Simulation summary

[LDA] BeSO4 (I-4), +2.4% biaxial strain in the (001) plane, other dimensions held: calculated smallest valence-to-conduction band gap at the same k-point = 7.081 eV
[GW (G0W0 from PBE)] rock salt CdS (Fm-3m): calculated smallest valence-to-conduction band gap at the same k-point = 2.662 eV; vs observed: CdS (P63mc): band gap 2.58 eV (at 1.3 K)
[WC] Sr2PdO3 (Immm) (remark: doubtful: the gap is so narrow that the bands may be crossed or inverted): calculated smallest valence-to-conduction band gap at the same k-point = 0.447 eV
[PBEsol+D3(BJ)] CdCl2-type CdBr2 (R-3m), +2.4% biaxial strain in the (0001) plane: calculated smallest valence-to-conduction band gap at the same k-point = 2.493 eV; vs observed: unstrained CdBr2 (R-3m): band gap 4.47 eV